Relaxed structures from a DFT study of interstitial C in YF3 (Pnma)

They can include metastable forms and reference structures, such as a clean host or a free molecule. Learned potentials proposed many of the starting structures, and made any amorphous part.

A periodic cell (CF144Y48, charge -4), relaxed in r2SCAN:
193
Lattice="0 -13.7217 0 12.7464 -6.8609 0 0 -6.8609 13.1298" pbc="T T T"
F 3.352 -15.592 0.327
F 9.665 -15.43 0.319
Y 7.163 -11.995 0.272
F 9.664 -8.578 0.345
F 3.331 -8.538 0.309
F 11.443 -6.415 0.314
Y 0.82 -5.153 0.292
Y 7.218 -5.157 0.27
Y 0.955 -11.963 0.423
F 11.646 -17.57 0.525
F 5.339 -13.321 0.495
F 11.653 -13.272 0.517
F 5.323 -10.719 0.48
F 11.656 -10.713 0.509
F 5.314 -6.434 0.495
F 5.315 -3.891 0.511
F 2.33 -13.578 1.475
F 8.453 -17.602 1.596
F 8.475 -13.231 1.616
F 8.519 -10.687 1.627
F 2.135 -6.412 1.617
F 8.55 -6.408 1.634
F 6.597 -8.521 1.745
F 2.134 -3.888 1.664
F 6.426 -15.473 1.762
F 0.007 -8.502 1.827
F 0.139 -1.765 1.805
Y 10.384 -11.978 1.915
Y 4.01 -5.2 1.912
Y 10.524 -18.83 2.002
Y 3.956 -11.946 1.958
C 2.015 -10.909 2.066
F 12.652 -19.71 2.273
Y 8.582 -15.374 2.313
Y 2.321 -8.772 2.449
Y 8.746 -8.553 2.444
Y 2.401 -15.494 2.463
F 12.576 -11.955 2.541
F 6.334 -11.978 2.56
F 6.233 -5.167 2.581
F 4.264 -16.797 2.74
F 10.503 -14.102 2.709
F 4.484 -9.784 2.676
F 10.622 -9.837 2.72
F 4.299 -7.269 2.702
F 10.574 -7.317 2.704
F 10.229 -16.574 2.767
F 4.308 -14.25 2.757
F 12.104 -17.634 3.076
F 7.421 -16.709 3.818
F 7.425 -14.154 3.809
F 7.459 -9.822 3.841
F 7.462 -7.265 3.845
F 0.945 -7.179 3.792
F 1.22 -14.228 3.888
Y 1.116 -11.786 3.932
F 1.055 -3.019 3.858
F 9.426 -18.867 4.002
F 9.389 -11.96 3.978
F 3.05 -5.151 4.008
Y 11.972 -22.192 4.083
Y 5.541 -15.458 4.136
Y 11.82 -15.501 4.062
Y 5.57 -8.549 4.088
F 3.366 -12.243 4.164
F 1.136 -9.476 4.343
Y 7.238 -18.848 4.643
Y 7.198 -11.987 4.632
Y 0.789 -5.157 4.633
F 11.733 -20.074 4.834
F 3.381 -15.519 4.808
F 3.445 -8.57 4.764
F 9.732 -8.549 4.78
F 5.34 -17.601 4.934
F 9.708 -15.353 4.903
F 11.609 -13.245 4.884
F 11.681 -10.679 4.908
F 5.349 -6.416 4.923
F 5.444 -13.351 5.003
F 5.37 -10.709 4.952
F 11.626 -17.366 5.287
F 2.113 -17.609 6.045
F 8.502 -17.582 6.039
F 8.465 -13.255 6.038
F 2.162 -10.84 6.004
F 8.487 -10.698 6.032
F 2.093 -6.45 5.997
F 8.5 -20.143 6.051
F 2.176 -13.365 6.135
F 6.52 -15.49 6.207
F 0.123 -15.44 6.198
F 6.504 -8.556 6.193
Y 3.99 -18.897 6.278
Y 10.471 -18.862 6.288
F 12.723 -15.267 6.308
Y 4.005 -12.06 6.31
Y 10.378 -11.996 6.28
Y 2.219 -8.656 6.633
Y 2.338 -15.429 6.829
Y 8.722 -8.56 6.83
Y 8.722 -15.429 6.862
F 12.584 -12.02 6.947
F 6.209 -18.879 6.973
F 6.228 -11.989 6.999
F 10.62 -21.036 7.08
F 4.224 -16.755 7.11
F 4.285 -14.205 7.114
F 4.165 -9.869 7.103
F 10.588 -9.861 7.095
F 4.151 -7.324 7.078
F 12.465 -18.946 7.186
F 10.546 -14.105 7.153
F 10.488 -16.73 7.302
F 7.413 -21.021 8.23
F 1.043 -16.742 8.218
F 7.425 -16.739 8.245
F 7.404 -14.157 8.227
F 1.046 -9.884 8.169
F 7.414 -9.845 8.221
F 1.104 -7.311 8.239
F 1.055 -14.195 8.285
F 3.036 -18.877 8.355
F 9.419 -18.918 8.394
F 3.057 -12.039 8.427
F 9.396 -11.995 8.355
Y 5.478 -8.588 8.443
Y 11.911 -22.303 8.472
Y 5.53 -15.462 8.49
Y 11.906 -15.428 8.476
Y 0.826 -18.885 9.037
Y 7.212 -18.887 9.017
Y 0.825 -12.026 9.035
Y 7.207 -12.001 9.026
F 9.691 -22.281 9.128
F 11.657 -24.445 9.235
F 3.331 -15.44 9.151
F 9.66 -15.395 9.176
F 11.692 -13.292 9.247
F 3.363 -8.599 9.217
F 5.302 -20.163 9.251
F 11.678 -20.193 9.342
F 5.322 -17.602 9.275
F 5.321 -13.299 9.279
F 5.316 -10.73 9.261
F 11.717 -17.57 9.357
F 2.135 -20.162 10.405
F 8.493 -20.163 10.424
F 2.148 -17.574 10.382
F 8.503 -17.594 10.405
F 2.125 -13.306 10.444
F 8.492 -13.284 10.399
F 2.112 -10.724 10.417
F 8.516 -10.704 10.379
F 6.504 -22.288 10.529
F 0.14 -15.446 10.537
F 6.512 -15.444 10.542
F 0.151 -8.586 10.528
Y 4.008 -18.88 10.659
Y 10.396 -18.87 10.676
Y 4.013 -12.013 10.653
Y 10.422 -12.018 10.69
F 12.613 -25.7 11.218
Y 8.721 -22.307 11.196
Y 2.345 -15.447 11.233
Y 8.713 -15.44 11.209
Y 2.333 -8.585 11.226
F 6.237 -18.894 11.294
F 12.598 -18.889 11.349
F 6.232 -12.002 11.303
F 10.622 -23.571 11.439
F 4.257 -16.714 11.43
F 4.26 -14.152 11.437
F 10.602 -14.21 11.357
F 4.259 -9.889 11.427
F 4.234 -21.034 11.456
F 10.6 -21.018 11.477
F 10.598 -16.727 11.478
F 7.4 -23.576 12.567
F 7.438 -21.038 12.61
F 3.083 -18.883 12.645
F 1.024 -16.69 12.56
F 7.411 -16.729 12.572
F 7.411 -14.158 12.576
F 1.019 -14.149 12.6
F 9.319 -11.969 12.623
F 1.022 -9.88 12.601
F 1.004 -7.329 12.574
F 9.386 -18.86 12.72
F 3.03 -12.002 12.71
Y 5.513 -22.31 12.819
Y 11.909 -22.312 12.877
Y 5.52 -15.444 12.864
Y 11.892 -15.392 12.866

A periodic cell (CF144Y48, charge -3, atomic moments summing to 0.7 μB), relaxed in r2SCAN:
193
Lattice="0 -13.7217 0 12.7464 -6.8609 0 0 -6.8609 13.1298" pbc="T T T"
F 3.338 -15.573 0.336
F 9.668 -15.442 0.344
Y 7.141 -11.999 0.287
F 3.325 -8.541 0.349
F 11.489 -6.427 0.32
Y 0.812 -5.155 0.29
Y 7.216 -5.158 0.269
Y 0.885 -12.049 0.353
F 9.658 -8.586 0.354
F 11.646 -17.588 0.515
F 5.293 -13.308 0.514
F 11.65 -13.279 0.523
F 5.287 -10.715 0.51
F 11.648 -10.725 0.512
F 5.312 -6.431 0.508
F 5.314 -3.885 0.515
F 2.282 -13.55 1.484
F 8.452 -17.605 1.61
F 8.46 -13.245 1.638
F 8.495 -10.702 1.643
F 2.138 -6.412 1.627
F 8.541 -6.408 1.646
F 2.126 -3.89 1.669
F 6.427 -15.456 1.775
F 0.079 -8.486 1.808
F 6.552 -8.545 1.775
F 0.128 -1.757 1.802
Y 3.898 -11.957 1.928
Y 10.37 -11.99 1.919
Y 4.017 -5.177 1.912
Y 10.508 -18.832 2
C 1.949 -10.874 2.075
F 12.63 -19.678 2.311
Y 8.593 -15.392 2.346
Y 8.73 -8.562 2.445
Y 2.387 -15.493 2.462
F 12.569 -11.961 2.547
Y 2.338 -8.635 2.514
F 6.259 -11.991 2.566
F 6.23 -5.164 2.586
F 4.259 -16.778 2.733
F 10.519 -14.133 2.708
F 4.374 -9.806 2.717
F 10.609 -9.844 2.719
F 4.284 -7.273 2.707
F 10.565 -7.318 2.708
F 10.241 -16.629 2.82
F 4.27 -14.215 2.759
F 12.242 -17.536 2.971
F 7.413 -16.712 3.832
F 7.416 -14.158 3.828
F 7.448 -9.837 3.847
F 0.958 -7.167 3.796
F 1.201 -14.219 3.885
F 7.455 -7.275 3.851
F 1.044 -3.016 3.856
F 9.441 -18.88 4.016
F 9.381 -11.979 3.982
F 3.042 -5.152 4.006
Y 11.954 -22.212 4.085
Y 11.841 -15.505 4.077
Y 5.528 -15.449 4.134
F 3.295 -12.161 4.145
Y 1.023 -11.813 4.092
Y 5.569 -8.561 4.098
F 1.171 -9.458 4.357
Y 7.185 -11.998 4.636
Y 0.782 -5.142 4.647
Y 7.23 -18.855 4.654
F 11.76 -20.072 4.835
F 3.361 -15.513 4.799
F 9.727 -8.553 4.784
F 3.44 -8.529 4.789
F 5.33 -17.6 4.931
F 9.732 -15.373 4.914
F 11.616 -13.253 4.892
F 11.668 -10.685 4.911
F 5.343 -6.421 4.922
F 5.394 -13.336 4.985
F 5.356 -10.708 4.956
F 11.738 -17.477 5.218
F 2.107 -17.605 6.047
F 8.5 -17.587 6.043
F 8.458 -13.266 6.044
F 2.129 -10.832 6.046
F 8.48 -10.705 6.036
F 2.085 -6.445 6.014
F 8.497 -20.147 6.057
F 2.142 -13.339 6.088
F 6.505 -15.475 6.207
F 0.114 -15.441 6.193
F 6.5 -8.562 6.194
Y 3.989 -18.893 6.282
Y 10.46 -18.869 6.302
F 12.721 -15.294 6.309
Y 3.994 -12.05 6.317
Y 10.365 -12.002 6.286
Y 2.23 -8.641 6.692
Y 2.323 -15.426 6.825
Y 8.716 -8.567 6.837
Y 8.713 -15.434 6.869
F 6.205 -18.88 6.972
F 6.218 -12 6.993
F 12.575 -12.016 6.953
F 10.614 -21.035 7.083
F 4.213 -16.748 7.109
F 4.249 -14.193 7.116
F 4.169 -9.867 7.1
F 10.584 -9.866 7.106
F 4.159 -7.314 7.091
F 12.462 -18.955 7.191
F 10.524 -16.732 7.234
F 10.541 -14.105 7.164
F 7.404 -21.023 8.231
F 1.036 -16.738 8.22
F 7.409 -16.743 8.244
F 7.397 -14.16 8.239
F 1.029 -9.88 8.199
F 7.406 -9.85 8.225
F 1.083 -7.31 8.248
F 1.048 -14.192 8.277
F 3.03 -18.879 8.362
F 9.408 -18.906 8.396
F 3.042 -12.038 8.424
F 9.391 -11.995 8.367
Y 11.901 -22.305 8.481
Y 5.517 -15.46 8.49
Y 11.889 -15.435 8.483
Y 5.479 -8.588 8.455
Y 7.199 -18.89 9.021
Y 0.812 -12.029 9.048
Y 7.2 -12.004 9.029
Y 0.822 -5.162 9.034
F 9.683 -22.287 9.134
F 3.326 -15.447 9.164
F 9.652 -15.428 9.166
F 3.334 -8.603 9.19
F 11.664 -24.449 9.257
F 5.296 -20.164 9.266
F 5.309 -17.603 9.282
F 5.31 -13.302 9.282
F 11.691 -13.293 9.268
F 5.306 -10.734 9.265
F 11.667 -20.199 9.352
F 11.687 -17.579 9.354
F 2.124 -20.165 10.412
F 8.479 -20.166 10.425
F 2.135 -17.582 10.391
F 8.48 -17.602 10.415
F 2.118 -13.31 10.446
F 8.481 -13.287 10.41
F 2.107 -10.733 10.426
F 8.501 -10.712 10.397
F 6.495 -22.293 10.538
F 6.494 -15.448 10.55
F 0.13 -8.598 10.545
F 0.132 -15.452 10.552
Y 4.001 -18.881 10.662
Y 10.375 -18.881 10.689
Y 4.007 -12.02 10.66
Y 10.404 -12.02 10.69
Y 8.709 -22.305 11.204
Y 2.337 -15.453 11.243
Y 8.695 -15.448 11.207
Y 2.327 -8.599 11.214
F 12.609 -25.713 11.258
F 6.21 -18.89 11.318
F 6.222 -12.007 11.31
F 10.609 -23.575 11.446
F 12.585 -18.886 11.35
F 10.583 -14.214 11.37
F 4.246 -9.886 11.43
F 4.219 -21.035 11.458
F 10.586 -21.023 11.489
F 4.239 -16.725 11.452
F 10.577 -16.739 11.481
F 4.245 -14.158 11.452
F 7.399 -23.574 12.582
F 7.413 -21.03 12.618
F 1.021 -16.719 12.578
F 7.389 -16.732 12.589
F 1.021 -14.151 12.601
F 7.407 -14.167 12.592
F 1.02 -9.884 12.607
F 1.005 -7.337 12.571
F 3.042 -18.886 12.666
F 9.37 -18.868 12.737
F 3.027 -12.002 12.724
F 9.343 -11.979 12.657
Y 5.505 -22.309 12.828
Y 11.909 -22.313 12.872
Y 5.506 -15.44 12.869
Y 11.877 -15.423 12.854

A periodic cell (CF144Y48, charge -1, atomic moments summing to 0.7 μB), relaxed in r2SCAN with forces of up to 0.12 eV/Å left:
193
Lattice="0 -13.7217 0 12.7464 -6.8609 0 0 -6.8609 13.1298" pbc="T T T"
Y 0.846 -12 0.267
Y 7.214 -12.011 0.263
F 9.679 -8.561 0.339
Y 0.842 -5.144 0.278
Y 7.203 -5.136 0.259
F 3.337 -15.433 0.377
F 9.705 -15.443 0.375
F 3.333 -8.58 0.384
F 11.698 -20.14 0.501
F 11.691 -17.576 0.505
F 5.326 -13.291 0.518
F 11.684 -13.288 0.512
F 5.327 -10.727 0.528
F 11.699 -10.727 0.499
F 5.323 -6.422 0.524
F 5.321 -3.854 0.524
F 8.5 -17.57 1.647
F 2.152 -13.289 1.633
F 8.512 -13.301 1.636
F 8.474 -10.733 1.64
F 2.148 -6.438 1.644
F 8.474 -6.409 1.642
F 2.151 -3.851 1.638
F 2.139 -10.721 1.665
F 0.166 -1.708 1.74
F 6.519 -15.439 1.789
F 0.143 -8.573 1.805
F 6.497 -8.575 1.785
Y 10.391 -18.848 1.889
Y 4.025 -12.005 1.911
Y 10.404 -12 1.922
Y 4.019 -5.148 1.916
Y 8.69 -8.572 2.423
F 12.606 -18.844 2.543
Y 2.36 -15.431 2.46
Y 8.722 -15.429 2.455
F 12.641 -12.023 2.534
Y 2.35 -8.567 2.463
F 6.221 -12.019 2.571
F 10.557 -9.832 2.586
F 10.562 -7.252 2.643
F 6.227 -5.136 2.566
F 4.244 -16.72 2.72
F 10.617 -16.712 2.702
F 4.252 -14.155 2.704
F 10.618 -14.157 2.698
F 4.239 -9.86 2.714
F 4.253 -7.303 2.706
F 7.422 -16.714 3.842
F 7.405 -14.16 3.84
F 1.052 -14.111 3.769
F 7.396 -9.862 3.823
F 7.406 -7.289 3.821
F 1.043 -3.011 3.792
F 9.326 -12.06 3.926
F 1.062 -9.857 3.851
F 1.062 -7.282 3.857
F 3.021 -5.191 3.94
F 9.402 -18.842 3.957
F 3.039 -12.013 3.986
Y 11.876 -8.557 3.971
Y 5.522 -15.442 4.119
Y 11.922 -15.43 4.096
Y 5.531 -8.582 4.104
Y 7.219 -18.863 4.624
Y 0.826 -12.019 4.643
Y 7.189 -12.012 4.639
F 11.491 -10.862 4.648
F 9.699 -15.436 4.748
F 9.655 -8.571 4.694
Y 0.824 -5.093 4.681
F 11.65 -20.097 4.832
F 3.326 -15.409 4.763
F 3.33 -8.573 4.762
F 5.327 -17.595 4.904
F 11.699 -17.563 4.907
F 5.303 -13.294 4.907
F 11.688 -13.322 4.889
F 5.301 -10.729 4.904
F 5.328 -6.433 4.901
F 8.498 -20.146 6
F 2.352 -17.618 5.98
F 8.512 -17.583 6.025
F 8.498 -13.296 6.03
F 2.129 -10.723 6.037
F 8.486 -10.735 6.002
F 2.124 -13.28 6.053
F 2.145 -6.425 6.057
C 12.74 -22.3 6.181
F 0.208 -16.909 6.247
F 6.523 -15.43 6.174
F 0.146 -8.571 6.19
F 6.512 -8.58 6.169
Y 4.075 -18.886 6.327
Y 10.399 -18.874 6.284
Y 4.01 -12.013 6.301
Y 10.385 -12.017 6.263
Y 8.726 -15.442 6.829
Y 2.351 -8.576 6.836
Y 8.736 -8.578 6.807
F 6.274 -18.873 6.949
F 12.604 -18.885 6.949
Y 2.331 -15.437 6.893
F 6.225 -12.013 6.948
F 12.56 -12.209 6.992
F 10.549 -20.974 7.13
F 4.306 -16.723 7.133
F 10.617 -16.723 7.088
F 10.597 -14.169 7.088
F 4.239 -14.141 7.113
F 4.241 -9.864 7.092
F 10.546 -9.894 7.105
F 4.257 -7.314 7.091
F 7.436 -21.017 8.21
F 7.44 -16.721 8.223
F 7.44 -14.154 8.224
F 1.061 -9.865 8.225
F 7.435 -9.868 8.205
F 1.087 -7.321 8.264
F 3.067 -18.878 8.4
F 9.419 -18.844 8.367
F 1.184 -16.71 8.419
F 1.162 -14.113 8.378
F 3.063 -11.994 8.39
F 9.42 -12.028 8.363
Y 11.944 -22.275 8.502
Y 5.55 -15.436 8.486
Y 11.916 -15.432 8.473
Y 5.554 -8.587 8.476
Y 0.852 -18.877 9.046
Y 7.226 -18.87 9.024
Y 0.85 -12.002 9.045
Y 7.219 -12.009 9.013
F 9.683 -22.302 9.141
F 9.707 -15.441 9.14
F 3.35 -8.581 9.144
F 3.396 -15.428 9.202
F 11.712 -24.462 9.26
F 5.333 -20.155 9.27
F 11.701 -20.128 9.285
F 5.35 -17.595 9.301
F 11.699 -17.573 9.278
F 5.338 -13.283 9.289
F 11.703 -13.31 9.301
F 5.334 -10.723 9.278
F 2.147 -20.161 10.428
F 8.512 -20.147 10.409
F 8.506 -17.583 10.42
F 8.505 -13.287 10.416
F 2.146 -10.708 10.419
F 8.507 -10.728 10.406
F 6.526 -22.298 10.542
F 2.156 -17.627 10.5
F 2.154 -13.251 10.492
F 0.149 -15.427 10.622
F 6.525 -15.433 10.553
F 0.144 -8.582 10.558
Y 4.041 -18.869 10.68
Y 10.401 -18.861 10.666
Y 4.037 -12.003 10.678
Y 10.4 -12.004 10.652
Y 8.732 -22.299 11.195
Y 2.357 -15.437 11.218
Y 8.724 -15.433 11.208
Y 2.361 -8.575 11.213
F 12.609 -25.723 11.323
F 6.245 -18.88 11.329
F 12.61 -18.859 11.327
F 6.24 -12 11.326
F 10.618 -23.582 11.453
F 4.258 -21.017 11.463
F 10.613 -21.01 11.461
F 4.261 -16.721 11.478
F 10.616 -16.716 11.453
F 4.257 -14.15 11.48
F 10.614 -14.146 11.457
F 4.257 -9.855 11.465
F 7.43 -23.58 12.588
F 7.433 -21.019 12.589
F 1.066 -16.714 12.63
F 7.422 -16.718 12.593
F 1.064 -14.152 12.628
F 7.422 -14.15 12.596
F 1.062 -9.857 12.592
F 1.057 -7.287 12.588
F 9.422 -18.862 12.735
F 9.418 -11.999 12.733
Y 11.915 -22.291 12.85
F 3.068 -18.87 12.757
Y 11.913 -15.436 12.831
F 3.063 -11.993 12.752
Y 5.549 -22.296 12.855
Y 5.538 -15.436 12.853

A periodic cell (CF144Y48, charge +1, atomic moments summing to 0.7 μB), relaxed in r2SCAN:
193
Lattice="0 -13.7217 0 12.7464 -6.8609 0 0 -6.8609 13.1298" pbc="T T T"
Y 0.736 -12.008 0.216
Y 0.857 -5.155 0.243
F 9.693 -8.504 0.325
Y 7.209 -5.116 0.272
F 3.302 -15.4 0.395
F 9.701 -15.42 0.362
F 3.336 -8.583 0.393
F 11.649 -20.155 0.514
F 11.652 -17.578 0.518
F 5.352 -13.211 0.524
F 5.303 -6.385 0.502
F 5.305 -3.84 0.54
F 11.755 -13.315 0.562
F 11.747 -10.718 0.552
F 5.207 -10.668 0.815
F 8.839 -10.658 1.42
F 1.95 -13.364 1.635
F 8.526 -13.222 1.587
C 6.431 -11.078 1.592
F 2.016 -10.747 1.637
F 8.489 -17.558 1.66
F 2.136 -6.434 1.653
F 8.489 -6.418 1.669
F 2.13 -3.877 1.657
F 6.486 -15.413 1.821
F 0.124 -8.59 1.806
F 6.484 -8.492 1.788
F 0.124 -1.725 1.801
Y 10.37 -18.862 1.928
Y 3.735 -12.144 1.856
Y 4.02 -5.145 1.93
Y 10.483 -12.003 1.981
Y 8.707 -15.398 2.439
Y 8.737 -8.591 2.424
Y 2.3 -15.492 2.475
Y 2.324 -8.577 2.463
F 12.55 -18.87 2.589
F 12.656 -12.011 2.601
F 6.23 -5.144 2.574
F 4.226 -16.721 2.726
F 10.581 -16.705 2.717
F 4.17 -14.166 2.689
F 10.594 -14.155 2.724
F 5.883 -11.838 2.688
F 4.236 -7.306 2.707
F 10.589 -7.296 2.722
F 4.117 -9.906 2.798
F 10.659 -9.841 2.767
F 7.392 -14.055 3.801
F 7.432 -9.936 3.784
F 7.429 -16.679 3.857
F 1.035 -14.17 3.877
F 1.039 -9.865 3.861
F 1.047 -7.303 3.863
F 7.436 -7.329 3.862
F 1.039 -3.009 3.874
F 9.407 -18.86 4.002
F 2.973 -12.059 3.959
F 9.388 -11.993 4.011
F 3.048 -5.151 3.999
Y 5.528 -15.433 4.105
Y 11.893 -15.443 4.112
Y 5.52 -8.574 4.109
Y 11.892 -8.571 4.14
Y 7.213 -18.868 4.636
Y 0.798 -12.009 4.663
Y 0.842 -5.157 4.669
F 3.327 -15.434 4.762
F 9.679 -15.418 4.771
Y 7.229 -12.002 4.804
F 9.682 -8.583 4.78
F 3.331 -8.54 4.785
F 11.662 -20.149 4.91
F 5.33 -17.579 4.9
F 11.663 -17.579 4.906
F 5.3 -13.267 4.881
F 11.679 -13.288 4.9
F 11.693 -10.736 4.923
F 5.327 -6.425 4.894
F 5.336 -10.703 4.955
F 2.142 -17.585 6.045
F 2.128 -13.284 6.05
F 2.141 -10.724 6.022
F 8.497 -20.137 6.057
F 8.493 -17.587 6.056
F 8.521 -13.293 6.074
F 8.516 -10.718 6.081
F 2.137 -6.42 6.055
F 0.137 -15.437 6.206
F 6.526 -15.418 6.177
F 0.135 -8.575 6.186
F 6.527 -8.574 6.18
Y 4.029 -18.866 6.29
Y 10.388 -18.865 6.296
Y 4.006 -12.002 6.292
Y 10.421 -12.007 6.321
Y 2.359 -15.44 6.833
Y 2.357 -8.569 6.834
F 6.233 -18.863 6.949
F 12.613 -18.867 6.928
Y 8.733 -15.448 6.85
F 12.621 -12.015 6.945
Y 8.73 -8.561 6.851
F 6.243 -12.022 6.956
F 10.613 -21.004 7.095
F 4.253 -16.714 7.081
F 10.612 -16.729 7.094
F 10.618 -14.162 7.095
F 4.243 -14.149 7.087
F 4.235 -9.862 7.105
F 10.621 -9.852 7.09
F 4.252 -7.291 7.083
F 1.073 -16.727 8.228
F 1.09 -14.165 8.228
F 7.433 -14.155 8.233
F 1.081 -9.859 8.212
F 7.428 -9.857 8.235
F 1.065 -7.292 8.226
F 7.446 -21.004 8.257
F 7.446 -16.722 8.265
F 3.053 -18.862 8.371
F 9.418 -18.864 8.412
F 3.069 -12.003 8.362
F 9.42 -12.01 8.379
Y 11.93 -22.305 8.467
Y 5.54 -15.427 8.474
Y 11.929 -15.437 8.466
Y 5.537 -8.576 8.481
Y 0.836 -18.867 9.01
Y 7.191 -18.865 9.004
Y 0.88 -12.008 8.991
Y 7.203 -12.01 9.041
F 9.701 -22.287 9.125
F 9.703 -15.467 9.143
F 3.336 -8.56 9.14
F 11.736 -20.153 9.228
F 11.731 -17.589 9.236
F 3.352 -15.454 9.153
F 11.691 -24.449 9.252
F 5.308 -20.144 9.251
F 5.31 -17.57 9.274
F 5.314 -13.284 9.274
F 11.698 -13.287 9.25
F 5.322 -10.72 9.283
F 2.119 -20.144 10.406
F 2.14 -17.583 10.418
F 2.147 -13.287 10.404
F 8.507 -13.298 10.409
F 2.145 -10.719 10.399
F 8.503 -10.738 10.41
F 6.517 -22.283 10.54
F 8.471 -20.11 10.527
F 8.47 -17.645 10.547
F 0.159 -15.444 10.532
F 0.148 -8.597 10.528
Y 3.995 -18.874 10.629
Y 10.47 -18.88 10.575
F 6.511 -15.406 10.551
Y 10.394 -12.017 10.647
Y 4.025 -11.987 10.668
Y 8.733 -22.345 11.183
Y 2.349 -15.445 11.202
Y 8.734 -15.417 11.209
Y 2.343 -8.573 11.195
F 12.592 -25.72 11.286
F 6.187 -18.879 11.254
F 12.633 -18.874 11.293
F 6.231 -12.013 11.32
F 10.622 -23.599 11.448
F 10.644 -21.048 11.397
F 10.622 -16.729 11.441
F 4.23 -14.152 11.448
F 10.638 -14.157 11.423
F 4.232 -20.995 11.468
F 4.239 -9.839 11.475
F 4.27 -16.768 11.556
F 1.007 -7.285 12.55
F 7.403 -23.59 12.585
F 7.448 -21.115 12.604
F 1.029 -16.727 12.579
F 7.324 -16.696 12.585
F 1.072 -14.168 12.584
F 7.429 -14.125 12.594
F 1.071 -9.856 12.589
F 9.742 -18.95 12.677
F 3.054 -12.004 12.735
F 9.403 -12.005 12.729
Y 11.908 -22.289 12.845
F 2.997 -18.894 12.764
Y 11.909 -15.453 12.846
Y 5.529 -15.329 12.822
Y 5.506 -22.27 12.883
Y 7.608 -18.945 12.938
